1. W4S5Se3 in Pm, #6, under biaxial strain of -1% in the (001) plane: PBE+D3(BJ) cell length a 5.484 Å, lattice parameter b 3.167 Å, cell length c 12.45 Å, crystallographic density Dx 8.698 g cm⁻³, average nearest-neighbor distance 2.433 Å, minimum first-shell coordination distance d_min of Se 2.518 Å
2. Ga3AlP4 in Amm2: GGA-PBEsol cell length a 3.852 Å, lattice parameter b 7.702 Å, cell length c 10.89 Å, crystallographic density Dx 3.703 g cm⁻³, average nearest-neighbor distance 2.357 Å, minimum first-shell coordination distance d_min of Al 2.358 Å
3. Ca5Ni2Sb6 in Pbam: GGA-PBE cell length a 12.50 Å, lattice parameter b 13.60 Å, cell length c 4.315 Å
4. Ni3Au3Sn2 in Pm, -0.5% biaxial strain in the (001) plane: GGA-PBEsol cell length a 5.466 Å, lattice parameter b 4.208 Å, cell length c 5.544 Å, crystallographic density Dx 13.55 g cm⁻³, average nearest-neighbor distance 2.603 Å, minimum first-shell coordination distance d_min of Sn 2.539 Å
5. SrFe2ZrO6 in P4/mmm, #123: LDA cell length a 3.658 Å, cell length c 7.370 Å, crystallographic density Dx 6.508 g cm⁻³, average nearest-neighbor distance 1.975 Å
6. Pb2SnTiO6 in P4mm, #99, under biaxial strain of -1% in the (001) plane: GGA-PBEsol cell length a 5.558 Å, cell length c 4.242 Å, crystallographic density Dx 8.578 g cm⁻³, average nearest-neighbor distance 2.040 Å, minimum first-shell coordination distance d_min of Ti 1.751 Å, maximum first-shell Ti–neighbour separation r_max 1.951 Å
7. CdZrO2Br2 in P4mm, at 2 GPa: PBE+D3(BJ) cell length a 3.668 Å, cell length c 8.063 Å, crystallographic density Dx 6.053 g cm⁻³, average nearest-neighbor distance 2.425 Å, minimum first-shell coordination distance d_min of Zr 2.041 Å, maximum first-shell Zr–neighbour separation r_max 2.041 Å
8. Ag4SeTe in Pc, #7, at p = 0.5 GPa: r²SCAN cell length a 7.808 Å, lattice parameter b 4.428 Å, cell length c 8.939 Å, crystallographic density Dx 8.168 g cm⁻³, average nearest-neighbor distance 2.759 Å, minimum first-shell coordination distance d_min of Te 2.770 Å
9. In2Ga5As2Sb5 in Cm, +1% biaxial strain in the (100) plane: GGA-PBEsol cell length a 18.62 Å, lattice parameter b 4.360 Å, cell length c 10.68 Å, crystallographic density Dx 5.516 g cm⁻³, average nearest-neighbor distance 2.592 Å, minimum first-shell coordination distance d_min of Ga 2.484 Å
10. Pb2Si4C3Ge3 in P3m1, #156, at p = 1.5 GPa: rev-vdW-DF2 cell length a 3.395 Å, cell length c 21.21 Å, crystallographic density Dx 6.123 g cm⁻³, average nearest-neighbor distance 2.144 Å, minimum first-shell coordination distance d_min of Ge 2.290 Å, maximum first-shell Ge–neighbour separation r_max 2.782 Å
11. Hf2WTaO8 in Cmmm, #65, under biaxial strain of -1% in the (001) plane: LDA cell length a 6.653 Å, lattice parameter b 6.795 Å, cell length c 6.169 Å, crystallographic density Dx 10.12 g cm⁻³, average nearest-neighbor distance 2.010 Å, minimum first-shell coordination distance d_min of Ta 1.986 Å
12. CuAu-ordered GaAlN2 in P-4m2, #115, under biaxial strain of +3% in the (110) plane: GGA-PBEsol cell length a 3.136 Å, cell length c 4.555 Å, crystallographic density Dx 4.632 g cm⁻³, average nearest-neighbor distance 1.925 Å, minimum first-shell coordination distance d_min of N 1.912 Å, maximum first-shell N–neighbour separation r_max 1.964 Å
13. TiPdAlAs in Pmn21, #31, -0.8% [010] uniaxial strain: GGA-PBE cell length a 3.599 Å, lattice parameter b 5.778 Å, cell length c 6.558 Å, crystallographic density Dx 6.240 g cm⁻³, average nearest-neighbor distance 2.549 Å, minimum first-shell coordination distance d_min of As 2.558 Å
14. W2CoPtP2 in Pmn21, #31: GGA-PBE cell length a 3.962 Å, lattice parameter b 5.822 Å, cell length c 7.038 Å, crystallographic density Dx 13.98 g cm⁻³, average nearest-neighbor distance 2.253 Å, minimum first-shell coordination distance d_min of Co 2.164 Å
15. β-BiI, under biaxial strain of +2.4% in the (100) plane: r2SCAN+D3(BJ) cell length a 14.52 Å, lattice parameter b 4.482 Å, cell length c 10.87 Å, crystallographic density Dx 6.640 g cm⁻³, average nearest-neighbor distance 3.093 Å, minimum first-shell coordination distance d_min of Bi 3.047 Å [measured: BiI (C2/m): a = 14.386, b = 4.43, c = 10.493 Å (on the paper's own axes)]
16. 24R-ZnS: GGA-PBEsol cell length a 3.788 Å, cell length c 74.32 Å, crystallographic density Dx 4.205 g cm⁻³, average nearest-neighbor distance 2.320 Å, minimum first-shell coordination distance d_min of S 2.319 Å, maximum first-shell S–neighbour separation r_max 2.325 Å [measured: a = 3.82, c = 65.52 Å (21R); ZnS (phase not stated): density = 4.08 g/cm³]